First-principles data

| compound | space group | case | lab value | method | remark | result |
|---|---|---|---|---|---|---|
| Zr3GeN | Cmcm | - | - | DFT (r2SCAN) | - | density 7.09 g/cm³; energy above competing phases -38 meV/atom; cohesive energy 6.45 eV/atom; states at Fermi level 0.44 per eV per atom |
| MgMnPF | P4/nmm | - | - | hybrid DFT (HSE06) | - | calculated least direct gap 1.73 eV |
| SrSc<sub>2</sub>S<sub>4</sub> | Pnma | (100) surface | - | DFT (r2SCAN) | - | surface energy 0.67 J/m² |
| Sc<sub>2</sub>SiTe | I4<sub>1</sub>/amd | temperature: 300, mass of: Te, mass: 45.0 | - | Boltzmann equation in r²SCAN, with Te's mass set to 45 | without scattering by electrons; metallic, and in good metals electrons carry most of the heat; the lattice part leaves out scattering by electrons, so may be too high | lattice thermal conductivity along b at 300 K by the Boltzmann equation in r2SCAN, with one element's mass changed 16.29 W/(m K); lattice thermal conductivity along c at 300 K by the Boltzmann equation in r2SCAN, with one element's mass changed 13.28 W/(m K) |
| CdMnAl<sub>4</sub>S<sub>8</sub> | P-4 | - | - | hybrid DFT (HSE06) | - | calculated least direct gap 4.07 eV; calculated band gap with spin-orbit coupling 4.01 eV |
| PtSc<sub>2</sub>O<sub>4</sub> | I4/mmm | - | - | DFT (r2SCAN) | - | formation energy -2.47 eV per atom |
| In<sub>6</sub>WO<sub>12</sub> | R-3 | - | - | G₀W₀@r²SCAN (with r²SCAN's spin-orbit coupling added) | - | calculated least direct gap by G0W0 with spin-orbit coupling 3.96 eV; calculated excess of the least direct gap over the band gap by G0W0 with spin-orbit coupling 0.10 eV |
| Y3C2 | P-3m1 | - | - | DFT (r2SCAN) | - | formation energy -0.42 eV per atom |
| InSbSe<sub>4</sub> | P2/m | - | - | r²SCAN+rVV10 | - | bulk modulus 33 GPa |
| 2H-WS<sub>2</sub> | P6<sub>3</sub>/mmc | - | - | hybrid DFT (HSE06) | - | least vertical distance from the electrons' band to the next, near its edge, in HSE06, up to 5 eV 0.00 eV |
| Al<sub>2</sub>SiTe | I-42d | temperature: 600, carriers: electrons, doping: 19 | - | r²SCAN's bands with HSE06's correction to the gap (with spin-orbit coupling) | - | calculated band gap with spin-orbit coupling 1.47 eV |
| SrBi<sub>2</sub>O<sub>6</sub> | P-31m | - | volume = 15.77 Å³/atom (diffraction) | DFT (r2SCAN) | - | volume 16.0 Å³ per atom |
| Ba<sub>3</sub>Au<sub>2</sub>Sn<sub>3</sub> | Cmcm | (131) surface | - | DFT (r2SCAN) | - | surface energy 0.56 J/m² |
| RuSi2 | Cmce | - | - | DFT (r2SCAN) | - | density 6.25 g/cm³; energy above competing phases -47 meV/atom; cohesive energy 5.78 eV/atom |
| Hf<sub>4</sub>CO | P2/m | - | - | DFT (r2SCAN) | - | formation energy -1.31 eV per atom |
| AgCuCdSnSe<sub>4</sub> | I-4 | - | - | r²SCAN+rVV10 | - | Young's modulus 43 GPa |